Computed values

Within r²SCAN, tetragonal BaPd2As2 [#139] is found to have a modulus of rigidity of 35.6 GPa, a Young's modulus of 93.3 GPa, a Poisson's ratio of 0.31, a ρ_calc of 7.82 g/cm³, a B of 82.3 GPa and a universal anisotropic index of 0.14.
BaCo2(PO4)2 [R-3] was studied in r2SCAN+U, where its modulus of rigidity equals 47.9 GPa, its Young's modulus equals 120 GPa, its Poisson's ratio equals 0.25, its ρ_calc equals 4.66 g/cm³, its B equals 68.0 GPa and its universal anisotropic index equals 0.96.
Within r2SCAN+rVV10, C11H11CdNO5 [P-1] is found to have a modulus of rigidity of 8.5 GPa, a Young's modulus of 22.3 GPa, a Poisson's ratio of 0.31, a ρ_calc of 1.98 g/cm³, a B of 12.2 GPa and a universal anisotropic index of 7.3.
trigonal BaPdRhO6 [#149] was studied in r²SCAN, where its modulus of rigidity equals 34.8 GPa, its Young's modulus equals 93.1 GPa, its Poisson's ratio equals 0.34, its ρ_calc equals 5.44 g/cm³, its B equals 91.7 GPa and its universal anisotropic index equals 0.80.
tetragonal HfRhPt2 [#123] was studied in r²SCAN, where its modulus of rigidity equals 121 GPa, its Young's modulus equals 313 GPa, its Poisson's ratio equals 0.29, its ρ_calc equals 17.8 g/cm³, its B equals 250 GPa and its universal anisotropic index equals 0.25.
Within r2SCAN+rVV10, CaCl2·4H2O [P-1] is found to have a modulus of rigidity of 14.6 GPa, a Young's modulus of 37.8 GPa, a Poisson's ratio of 0.30, a ρ_calc of 1.96 g/cm³, a B of 30.8 GPa and a universal anisotropic index of 0.74. Experimentally, CaCl2·4H2O (P-1) has a density of 1.83 g/cm³ (298 K).
cubic rubidium fluoride (RbF) [#221] was studied in r²SCAN, where its modulus of rigidity equals 17.7 GPa, its Young's modulus equals 45.9 GPa, its Poisson's ratio equals 0.29, its ρ_calc equals 4.51 g/cm³, its B equals 37.3 GPa and its universal anisotropic index equals 3.1. Experimentally, RbF (Fm-3m) has a bulk modulus of 28 GPa (single crystal, from single-crystal elastic constants). Experimentally, RbF (NaCl structure, Fm-3m) has a Young's modulus of 33.35 GPa (polycrystal, 298 K, Voigt-Reuss-Hill average of single-crystal constants, from single-crystal elastic constants), a Poisson's ratio of 0.299 (polycrystal, 298 K, Voigt-Reuss-Hill average of single-crystal constants, from single-crystal elastic constants) and a density of 3.8665 g/cm³. Experimentally, RbF (rocksalt, Fm-3m) has a shear modulus of 13 GPa.
Within r²SCAN, hexagonal Mn4ZnGaN2 [#187] is found to have a modulus of rigidity of 69.3 GPa, a Young's modulus of 164 GPa, a Poisson's ratio of 0.18, a ρ_calc of 6.69 g/cm³, a B of 84.9 GPa and a universal anisotropic index of 0.04.
rhombohedral NdMo6Se8 [#148] was studied in r²SCAN, where its modulus of rigidity equals 39.1 GPa, its Young's modulus equals 100 GPa, its Poisson's ratio equals 0.28, its ρ_calc equals 7.12 g/cm³, its B equals 73.8 GPa and its universal anisotropic index equals 0.63.
rhombohedral ordered BaTe0.5Se0.5 [#166] was studied in r2SCAN+rVV10, where its modulus of rigidity equals 20.9 GPa, its Young's modulus equals 52.5 GPa, its Poisson's ratio equals 0.26, its ρ_calc equals 5.06 g/cm³, its B equals 36.2 GPa and its universal anisotropic index equals 1.3.
cubic EuPdSi [#198] was studied in r²SCAN, where its modulus of rigidity equals 22.1 GPa, its Young's modulus equals 60.8 GPa, its Poisson's ratio equals 0.37, its ρ_calc equals 7.17 g/cm³, its B equals 80.8 GPa and its universal anisotropic index equals 0.95.
tetragonal Ti2MnPt9 [#123] was studied in r²SCAN, where its modulus of rigidity equals 105 GPa, its Young's modulus equals 276 GPa, its Poisson's ratio equals 0.31, its ρ_calc equals 17.5 g/cm³, its B equals 244 GPa and its universal anisotropic index equals 0.31.